Calculated properties

As measured, LiH (Fm-3m) has a volume of 8.16 Å³/atom (diffraction). According to r²SCAN+D4, B1 LiH has an atomic volume of 7.9 A^3/atom.